In the lab, SnBr2 (Pnma) shows a band gap of 3.4 eV (powder, 300 K, diffuse reflectance). At the HSE06 level, orthorhombic tin dibromide (SnBr2) (Pnma) shows a computed VBM–CBM gap of 3.07 eV.
At the r2SCAN level, PbReO3 (Pm-3m) shows a computed VBM–CBM gap of 0.54 eV.
At the r2SCAN level, orthorhombic magnesium indate (MgIn2O4) (Imma) shows a computed VBM–CBM gap of 2.01 eV.
According to HSE06, orthorhombic HfSiTe4 (Cmc21) has a computed VBM–CBM gap of 0.85 eV.
According to r²SCANh, LiAlO2 (I-42d) has a computed VBM–CBM gap of 6.86 eV.
According to r²SCAN+U, Mg2V3O5 (R3m) has a computed VBM–CBM gap of 2.08 eV.
At the G0W0 with spin-orbit coupling level, cubic double perovskite barium magnesium tungstate shows a computed VBM–CBM gap of 4.74 eV.
At the HSE06 level, Ca6PtI10 (P-1) shows a computed VBM–CBM gap of 3.07 eV.
At the r²SCANh level, Ac2ThN2H4 (I-4m2) shows a computed VBM–CBM gap of 2.03 eV.
According to PBE, orthorhombic NbNiP (Pnma) has a computed VBM–CBM gap of 0.00 eV.
According to r2SCAN, Ca3B2N4 (Immm) (no spin) has a computed VBM–CBM gap of 1.79 eV.
According to HSE06, rhombohedral ordered Cs0.25K0.75F (R-3m) has a computed VBM–CBM gap of 7.83 eV.
According to HSEsol, hexagonal KCuTe (P63/mmc) has a computed VBM–CBM gap of 1.63 eV.
At the HSE06 level, monoclinic TlSrPbTaO6 (P21) shows a computed VBM–CBM gap of 3.10 eV.
At the r²SCAN+rVV10 level, orthorhombic NaLiBeO2 (Pbcm) shows a computed VBM–CBM gap of 5.43 eV.
According to HSE06, AsOBr (C2) has a computed VBM–CBM gap of 4.07 eV.
At the HSE06 level, rhombohedral bismuth iron oxide shows a computed VBM–CBM gap of 3.56 eV.
At the DD-r²SCANH with spin-orbit coupling level, tetragonal Na2PdH4 (P4/mmm) shows a computed VBM–CBM gap of 1.97 eV.
At the HSE06 level, BiMg2O2(AsO4) (Cmcm) shows a computed VBM–CBM gap of 4.85 eV.
According to HSE06, CaB2S4 (I-4) has a computed VBM–CBM gap of 4.43 eV.
According to HSE06, tetragonal Sr2HfZrO6 (I4/m) has a computed VBM–CBM gap of 5.46 eV.
According to r2SCAN, Ti5Pt3C (P63/mcm) has a computed VBM–CBM gap of 0.00 eV.
According to r2SCAN, MnS (P4/nmm) has a computed VBM–CBM gap of 1.58 eV.
At the r2SCAN level, monoclinic Tl3CuBr5 (C2/c) shows a computed VBM–CBM gap of 0.29 eV.
At the r²SCAN+rVV10 level, rhombohedral Li6LaSb3 (R-3m) shows a computed VBM–CBM gap of 0.49 eV.
According to HSE06, BaSrF4 (P4/mmm) has a computed VBM–CBM gap of 8.53 eV.
At the PBE level, tetragonal V5SnB2 (I4/mcm) shows a computed VBM–CBM gap of 0.00 eV.
According to r²SCAN+U, cubic disodium manganate (Na2MnO4) (Fd-3m) has a computed VBM–CBM gap of 0.00 eV.
Measurements on Mn2O3 (ζ, perovskite, P-1) find a band gap of 0.45 eV (direct). At the HSE06 level, rhombohedral manganic oxide (Mn2O3) (R-3) shows a computed VBM–CBM gap of 2.53 eV.
According to r²SCAN+rVV10, tetragonal KInTe2 (I-42d) has a computed VBM–CBM gap of 1.54 eV.
According to HSE06, monoclinic Tl2Hg3Se3S (C2) has a computed VBM–CBM gap of 1.93 eV.
According to HSE06, rhombohedral diprotactinium pentoxide (Pa2O5) (R-3m) has a computed VBM–CBM gap of 2.89 eV.